EuAuIn2 (Cmcm): calculated and measured properties

Volume: calculated: DFT-r2SCAN 24.49 Å³/atom; DFT-PBE 25.16 Å³/atom | measured: 24.37 Å³/atom (diffraction)